Simulation summary

Compound & Symmetry & Case & experiment & Functional & Result \\
\hline
Y$_2$FeCuC & P4/mmm & - & - & r²SCAN & mean Bader basin volume (Y) 15.8 Å³; mean Bader basin volume (Fe) 17.8 Å³; mean Bader basin volume (Cu) 26.5 Å³; mean Bader basin volume (C) 14.2 Å³ \\
Y$_2$Pa$_2$Se$_7$ & Imm2 & - & - & r²SCAN & calculated band gap 0.25 eV \\
L12 Ag$_3$Au & Pm-3m & 197Au Mössbauer spectrum & - & r²SCAN & quadrupole splitting (Au) 0.00 mm/s \\
calcium sulfhydrate & P-3m1 & - & - & r²SCAN+rVV10 shifted to the HSE06 gap & refractive index at long wavelengths 1.86; electronic permittivity 3.44; refractive index at 589 nm 1.90; birefringence at long wavelengths 0.001; birefringence at 589 nm 0.010; Abbe number 27 \\
Fe3Rh4Al & Pmmm & - & - & r²SCAN & resistivity times mean free path along worst axis 27.8 ×10⁻¹⁶ Ω m²; spin polarisation of current 49 % \\
LaRh$_2$Ga$_2$ & P4/nmm & - & - & r²SCAN & wavelength (dip in reflectance) 650 nm; reflectance (dip in reflectance) 52 % \\
Y$_2$AlGe$_2$ & Immm & - & - & r²SCAN & mean Bader charge (Y) 1.56 e; mean Bader charge (Al) 0.50 e; mean Bader charge (Ge) -1.80 e \\
La$_6$AlSi$_2$ & Immm & - & - & r²SCAN & elastic constant (C44) 28.4 GPa; elastic constant (C55) 24.1 GPa; elastic constant (C66) 19.8 GPa \\
Sr$_5$Au$_2$Ga & I4/mcm & - & - & r²SCAN & magnetisation 0.011 T; spin polarisation at Fermi level 15 % \\
BiNbF$_{10}$ & P-1 & - & - & r²SCAN+rVV10 & quadrupole coupling size (Nb) 105 MHz; highest NQR line (Nb) 17.3 MHz \\
Gd$_3$NbO$_7$ & Cmcm & - & - & r²SCAN & density 7.48 g/cm³ \\
M-gadolinium orthotantalate & - & - & Curie-Weiss temperature = -2.77 K (fitted from 50 to 300 K, by magnetic susceptibility, on a polycrystal) & r²SCAN & Neel temperature 2.2 K; mean field temperature 3.8 K; Curie Weiss temperature -4.1 K; magnon bandwidth 0.27 meV; fastest magnon speed 0.11 km/s; slowest magnon speed 0.07 km/s \\
SrZn$_2$In$_2$ & I4/mmm & - & - & r²SCAN & colour CIELAB (L*) 80; colour CIELAB (a*) 4; colour CIELAB (b*) 1; colour CIELAB (C*) 4 \\
C4H2Cl2N4O3 & P21/c & - & - & r²SCAN+rVV10 shifted to the HSE06 gap & refractive index at long wavelengths 1.80; electronic permittivity 3.24; refractive index at 589 nm 1.85; birefringence at long wavelengths 0.326; birefringence at 589 nm 0.366; Abbe number 22 \\
breyite (monocalcium silicate) & P-1 & - & - & HSE & calculated band gap 6.59 eV \\
LiTlInF$_6$ & P312 & - & - & r²SCAN & nearest neighbours (Li–F) 2.04 Å; nearest neighbours (In–F) 2.08 Å; nearest neighbours (Tl–F) 2.40 Å \\
GaSn2Sb & I-42d & - & - & r²SCAN+rVV10 & shear modulus 27.1 GPa; Young's modulus 68.3 GPa; Poisson ratio 0.26; density 5.59 g/cm³; hydrostatic bulk modulus 47.4 GPa; universal anisotropy index 0.47 \\
PdAuS$_2$ & R-3m & - & - & r²SCAN & colour CIELAB (L*) 71; colour CIELAB (a*) 3; colour CIELAB (b*) -1; colour CIELAB (C*) 3 \\
Tl$_3$La$_2$CeS$_6$ & C2/m & - & - & r²SCAN+rVV10 & electron mass (at 4° from the normal to the bc plane) 6.3 m_e; electron mass (at 4° from c) 9.6 m_e; electron mass (along b) 12 m_e \\
Sc$_4$HfAl$_5$ & P4/mmm & - & - & r²SCAN & states at the Fermi level per eV per atom of its element (Sc 3d) 0.81; states at the Fermi level per eV per atom of its element (Hf 5d) 0.90; states at the Fermi level per eV per atom of its element (Al 3p) 0.25 \\
TiV$_2$Se$_4$ & C2/m & - & - & r²SCAN & electrons per atom (filled shells, Ti 3d) 2.7; band centre from the valence band top (filled shells, Ti 3d) -2.83 eV; electrons per atom (filled shells, V 3d) 3.8; band centre from the valence band top (filled shells, V 3d) -1.44 eV; electrons per atom (filled shells, Se 4p) 4.7; band centre from the valence band top (filled shells, Se 4p) -3.53 eV \\
La$_3$Ni$_2$Ag$_4$ & C2/m & - & - & r²SCAN & calculated band gap 0.00 eV \\
C$_{12}$H$_7$CuN$_6$O$_2$ & P2$_1$ & - & - & r²SCAN+rVV10 & distance to the next valence band 0.00 eV \\
CaCuSbTe$_3$ & P2$_1$/m & - & - & r²SCAN+rVV10 & hole mass (along b) 0.27 m_e; hole mass (at 8° from the normal to the ab plane) 22 m_e; hole mass (at 8° from a) 45 m_e \\